According to PBE, NbC [P-6m2] has a volume of 11.6 Å³/atom. As measured, NbC (Fm-3m) has a volume of 11.16 Å³/atom (diffraction).